{"compound": "NaAgF2", "space_group": "P3m1", "method": "r2SCAN meta-GGA", "density [g/cm^3]": 5.301, "average nearest-neighbour interatomic distance [Å]": 2.333, "cell parameter a [Å]": 3.232, "c [Å]": 17.54, "⟨d⟩ from the F site to its 6 NNs [Å]": 2.374}
{"compound": "Si3GeSn2", "space_group": "Imm2", "system": "-1.6% uniaxial strain along [001]", "method": "r2SCAN meta-GGA", "DOS near EF (about ±0.2 eV) [states/eV per atom]": 0.038}
{"compound": "Na2NI", "space_group": "P-6m2", "system": "at the lattice parameters of Na2NBr", "method": "DFT (PBEsol)", "DOS near EF (about ±0.2 eV) [states/eV per atom]": 0.345}
{"compound": "elpasolite Rb2KCrF6", "method": "DFT (PBEsol)", "maximum local spin moment [μ_B]": 2.791}
{"compound": "CoCuAl2", "space_group": "P4/mmm", "method": "SevenNet-0 (machine-learned potential)", "atomic volume [Å^3/atom]": 13}
{"compound": "ordered Ge0.2Si0.8C", "space_group": "R3m", "method": "DFT (PBE)", "atomic volume [Å^3/atom]": 11}
{"compound": "TiNbMo2", "space_group": "Imm2", "method": "DFT (PBE)", "computed E_gap [eV]": 0.0}
{"compound": "Al3As2Sb", "space_group": "Imm2", "system": "shear strain of +1.12% between the [100] and [001] directions", "method": "DFT (PBE)", "remark": "doubtful", "mh* (harmonic average over directions) [m_0]": 0.205}
{"compound": "Sb2WO6", "space_group": "Aea2", "system": "biaxially strained by +1.5% in the (010) plane", "method": "DFT (PBEsol)", "cell parameter a [Å]": 5.394, "b-axis length [Å]": 16.50, "c [Å]": 5.502, "density [g/cm^3]": 7.098, "average nearest-neighbour interatomic distance [Å]": 1.936, "minimum distance from Sb to its nearest neighbors [Å]": 2.048, "measured": "unstrained Sb2WO6 (tungstibite, P21212): density = 6.9 g/cm³ (single crystal)"}
{"compound": "NaLuS2", "space_group": "R-3m", "method": "PET-MAD-S 1.6 (machine-learned potential)", "atomic volume [Å^3/atom]": 22, "measured": "volume = 21.49 Å³/atom (293 K, diffraction)"}
{"compound": "CuVOSe", "space_group": "Pmm2", "method": "PET-OMat-S (machine-learned potential)", "remark": "doubtful: it relaxed to a cell whose proportions differ from the given one's by over 8%; without LO-TO splitting", "highest phonon wavenumber at q = 0 (without LO–TO splitting) [cm⁻¹]": 504}
{"compound": "ordered In0.8Al0.2P", "space_group": "R3m", "method": "GFN1-xTB (tight binding)", "modulus of rigidity (Hill average) [GPa]": 26.41, "Hill-averaged Young's modulus [GPa]": 70.08, "elastic stiffness constant C11 [GPa]": 105.8, "elastic stiffness constant C12 [GPa]": 50.81, "elastic stiffness constant C13 [GPa]": 44.27, "elastic stiffness constant C33 [GPa]": 117.3}
{"compound": "BeZnO2", "space_group": "Pmn2_1", "system": "-3% (001) biaxial strain, out-of-plane dimension fixed", "method": "DFT (PBE)", "average nearest-neighbour interatomic distance [Å]": 1.699, "minimum distance from Be to its nearest neighbors [Å]": 1.584, "maximum distance from Be to its first-shell neighbors [Å]": 1.707}
{"compound": "ordered GaTe0.25Se0.25S0.5", "space_group": "P3m1", "system": "biaxially strained by +1.6% in the (0001) plane", "method": "SevenNet-0+D3(BJ) (machine-learned potential)", "atomic volume [Å^3/atom]": 25}
{"compound": "ordered MgS0.8Se0.2", "space_group": "I-4m2", "method": "DFT (PBEsol)", "density [g/cm^3]": 2.352, "average nearest-neighbour interatomic distance [Å]": 2.461, "cell parameter a [Å]": 4.039, "c [Å]": 28.46, "⟨d⟩ from the Mg site to its 4 NNs [Å]": 2.471}
{"compound": "CuAu-I Ga0.5Al0.5As", "system": "biaxially strained by -2% in the (001) plane", "method": "GFN1-xTB (tight binding)", "min. optical phonon freq. at Γ (imag. as negative) [cm⁻¹]": 50.94}
{"compound": "Ge3Sb2Se3Te3", "space_group": "C2/m", "system": "+2.4% (001) biaxial strain, out-of-plane dimension fixed", "method": "DFT (PBEsol)", "average nearest-neighbour interatomic distance [Å]": 2.801, "minimum distance from Te to its nearest neighbors [Å]": 2.877, "maximum distance from Te to its first-shell neighbors [Å]": 3.080}
{"compound": "Hg2SeS", "space_group": "P-4m2", "method": "DFT (PBEsol)", "density [g/cm^3]": 7.833, "average nearest-neighbour interatomic distance [Å]": 2.582, "cell parameter a [Å]": 4.248, "c [Å]": 6.016, "⟨d⟩ from the Hg site to its 4 NNs [Å]": 2.603}
{"compound": "ordered In0.75Ga0.25As", "space_group": "P-43m", "method": "DFT (PBE)", "remark": "doubtful", "min. optical phonon freq. at Γ (imag. as negative) [cm⁻¹]": 53.02}
{"compound": "Cr2O3", "space_group": "R-3c", "method": "HSE06 hybrid DFT", "computed E_gap [eV]": 4.5, "measured": "band gap = 3.3 eV (crystalline)"}
{"compound": "ordered MgSn0.5Ge0.5O3", "space_group": "R3", "method": "SevenNet-0 (machine-learned potential)", "remark": "without LO-TO splitting", "highest phonon wavenumber at q = 0 (without LO–TO splitting) [cm⁻¹]": 628}
{"compound": "CaCu5-type LaCo5", "space_group": "P6/mmm", "method": "DFT (PBE)", "DOS near EF (about ±0.2 eV) [states/eV per atom]": 1.531, "spin polarization near EF [%]": -80.50, "maximum local spin moment [μ_B]": 1.450, "measured": "ordered moment = 1.76 μB (for Co, 293 K, time-of-flight neutron powder diffraction)"}
{"compound": "CuCrSO5", "space_group": "C2/m", "method": "PBE+U", "atomic volume [Å^3/atom]": 13}
{"compound": "Ag4Te3", "space_group": "R-3m", "method": "DFT (PBEsol)", "formation energy per atom [eV atom⁻¹]": 0.0}